Formula & Space group & Functional & Remark & Formation energy [eV/atom] & expt. \\
\hline
cubic titanium(IV) sulfide & Fd-3m & SCAN & doubtful: it includes the strain energy of another functional's geometry & -1.50 & TiS2 (P-3m1): formation enthalpy -426.9 kJ/mol (powder, combustion calorimetry) \\
SrMgPdZn & R3m & DFT-PBEsol & - & -0.41 & - \\
Ag$_{9}$Au & P4/mmm & DFT-r2SCAN & - & -0.02 & - \\
BaCaLa2Cu & P4/mmm & DFT-HSE06 & doubtful: it includes the strain energy of another functional's geometry & 0.08 & - \\
Al2GeTe & I-42d & DFT-r2SCAN & - & -0.27 & - \\
ZrGaIn2 & I4/mmm & PET-OMAD-S (machine-learned potential) & - & -0.38 & - \\
ZnTi2Mo & P4/mmm & DFT-r2SCAN & - & -0.22 & - \\
SnHgSe$_{2}$ & P6$_{3}$mc & rev-vdW-DF2 & - & -0.16 & - \\
Be$_{4}$GeSn & R-3m & DFT-PBEsol & - & 0.39 & - \\
cubic antiperovskite Ba$_{3}$SnO & - & DFT (LDA) & - & -1.61 & - \\
Ba2LaRuO6 & P-1, triclinic & SevenNet-l3i5+D3(BJ) (machine-learned potential) & not the ground state & -2.45 & - \\
LaMnGa & P4/nmm & DFT-r2SCAN & not the ground state; doubtful & -0.45 & - \\
NbMnTe$_{4}$ & P2/m & DFT (LDA) & doubtful: it includes the strain energy of another functional's geometry & -0.14 & - \\
CdAsS2Br & C2/m & DFT-PBEsol & - & -0.48 & - \\
HfZr$_{3}$Ag$_{2}$ & P4mm & PET-OMAD-S (machine-learned potential) & - & -0.12 & - \\
CaSrSb$_{2}$As$_{2}$ & Pm & TM & doubtful: it includes the strain energy of another functional's geometry & -0.77 & - \\
ZnIn2Te2Se2 & C2 & LAK & doubtful: it includes the strain energy of another functional's geometry & -0.65 & - \\
Zr$_{2}$VGaN & Cmc2$_{1}$ & DFT-PBEsol & - & -0.96 & - \\
CsPbGaCl6 & P312 & MS-B86bl & - & -1.26 & - \\
CsKPbF$_{6}$ & P3m1 & vdW-DF-C09 & - & -2.70 & - \\
Ag5Sn & P-62m & DFT-HSE06 & - & -0.02 & - \\
MgCu$_{2}$SnTeSe$_{3}$ & Cm & DFT-PBEsol & - & -0.42 & - \\
Al$_{3}$BN$_{2}$P$_{2}$ & P-4m2 & DFT-PBEsol & - & -0.77 & - \\
Na2HgTe2 & P21/m & DFT-PBEsol & - & -0.47 & - \\
K3AuI2 & I4/mmm & DFT (LDA) & - & -1.16 & - \\
BaAl$_{2}$PbO$_{6}$ & R-3 & AM05 & doubtful: it includes the strain energy of another functional's geometry & -2.25 & - \\
SnMoS$_{4}$ & Cm & DFT-r2SCAN & doubtful: it includes the strain energy of another functional's geometry & -0.40 & - \\
TiTa$_{3}$Zr$_{2}$N$_{6}$ & R32 & DFT-HSE06 & - & -1.48 & - \\
hollandite TiO2 & I4/m & DFT-PBEsol & - & -3.08 & TiO2 (phase not stated): formation enthalpy -944.7 kJ/mol (298 K) \\
Ba$_{2}$ZnCd$_{3}$O$_{6}$ & C2 & DFT-PBEsol & - & -1.65 & - \\
Mo$_{3}$In & Cmmm & DFT-HSE06 & doubtful: it includes the strain energy of another functional's geometry & 0.25 & - \\
MoNbCSn & P-3m1 & OFR2 & doubtful: it includes the strain energy of another functional's geometry & -0.27 & - \\